Computed values

[MACE-MPA-0 (machine-learned potential)] La3IrO7 (space group Cmcm): volume per atom = 15 Å³ per atom
[PET-OMat-S (machine-learned potential)] orthorhombic ordered Hf2TiSi0.5Ge1.5 (space group Amm2): volume per atom = 18 Å³ per atom
[rev-vdW-DF2] triclinic Sb3SeS2 (space group P1): volume per atom = 27 Å³ per atom
[DFT-PBEsol] Sc3Hf3Ti2N8 (space group R-3m): volume per atom = 11 Å³ per atom
[PET-OMat-S (machine-learned potential)] Cu3AgCd2I8 (space group C2): volume per atom = 36 Å³ per atom
[DFT-PBEsol] orthorhombic In3Ga3As2Sb4 (space group C222): volume per atom = 23 Å³ per atom
[DFT-PBEsol] TiCo2Si (space group Fm-3m): volume per atom = 11 Å³ per atom
[rVV10] monoclinic ordered In0.25Al0.625Ga0.125Te0.5S0.5 (space group Cm): volume per atom = 28 Å³ per atom
[r2SCAN+D3(BJ)] monoclinic Mg2VI6 (space group C2/m): volume per atom = 34 Å³ per atom
[DFT-PBEsol] monoclinic Ni4CuAuAl10 (space group C2): volume per atom = 14 Å³ per atom
[TM] tetragonal TaVO5 (space group P4/n) (remark: doubtful: this method may have relaxed the cell to another structure than the given one): volume per atom = 13 Å³ per atom; vs measured: TaVO5 (Pnma): volume = 16.19 Å³/atom (diffraction)
[DFT-r2SCAN] tetragonal Mn2IrCo2CuAl2 (space group P-4m2): volume per atom = 13 Å³ per atom
[PET-OMat-S+D3(BJ) (machine-learned potential)] GaAl4N5 (space group I-4): volume per atom = 11 Å³ per atom
[PET-OMat-S (machine-learned potential)] monoclinic Ag5Au3CuSn2 (space group Cm): volume per atom = 19 Å³ per atom
[DFT-r2SCAN] Sc2RuCo (space group P4/mmm): volume per atom = 16 Å³ per atom
[PET-OMat-S (machine-learned potential)] Lu2AuCu (space group Pmc21): volume per atom = 21 Å³ per atom
[MEAM (force field)] cubic Co3Ni (space group Pm-3m): volume per atom = 11 Å³ per atom
[DFT-PBEsol] orthorhombic Fe2Pt6Ni (space group Fmmm): volume per atom = 14 Å³ per atom
[DFT-r2SCAN] orthorhombic SrPbCa2Zn2S6 (space group Amm2): volume per atom = 23 Å³ per atom
[DFT-r2SCAN] tetragonal GaAl2AsSb2 (space group I-4m2): volume per atom = 27 Å³ per atom
[DFT-r2SCAN] monoclinic YLuZn2P2O2 (space group P2/m): volume per atom = 16 Å³ per atom
[DFT-PBEsol] monoclinic In3Ga3P2Sb2As2 (space group C2): volume per atom = 26 Å³ per atom
[MACE-MPA-0 (machine-learned potential)] trigonal Sc3Cu3SeS5 (space group P31m): volume per atom = 19 Å³ per atom
[r2SCAN+SOC] tetragonal V8W (space group I4/mmm): volume per atom = 14 Å³ per atom
[DFT-r2SCAN] orthorhombic ordered MgHf0.5Zr0.5Ni2 (space group Cmmm): volume per atom = 15 Å³ per atom
[DFT-r2SCAN] K2CdSnS4 (space group C2): volume per atom = 29 Å³ per atom
[MACE-MPA-0 (machine-learned potential)] tetragonal Ti4CrN5 (space group I4/mmm) (remark: not the ground state): volume per atom = 9 Å³ per atom
[HISS] tetragonal VPt8 (space group I4/mmm): volume per atom = 15 Å³ per atom
[MACE-MPA-0 (machine-learned potential)] HfGeSe (space group P4/nmm): volume per atom = 19 Å³ per atom; vs measured: volume = 18.61 Å³/atom (diffraction)
[DFT-r2SCAN] Au3Zn7Cu (space group Cm): volume per atom = 15 Å³ per atom
[DFT-r2SCAN] orthorhombic Sr2Au (space group Pnnm): volume per atom = 42 Å³ per atom
[PET-MAD-S 1.6 (machine-learned potential)] tetragonal ordered ZrIn0.5Al0.25Ga0.25 (space group P4/mmm): volume per atom = 20 Å³ per atom